Calculated properties

crystal & symmetry & system & theory & volume [Å³/atom] & lab value \\
\hline
PbGe4Si & P3m1 & - & MS2 & 25.0 & - \\
Pd2Cl5F3 & Cm & -3.6% biaxial strain in the (001) plane & WC & 18.1 & - \\
GaIn3PSb3 & R3m & - & DFT (r2SCAN) & 31.2 & - \\
PdSn2 & Fm-3m & - & hybrid DFT (HSE06) & 22.5 & PdSn2 (I41/acd): volume = 21.37 Å³/atom (diffraction) \\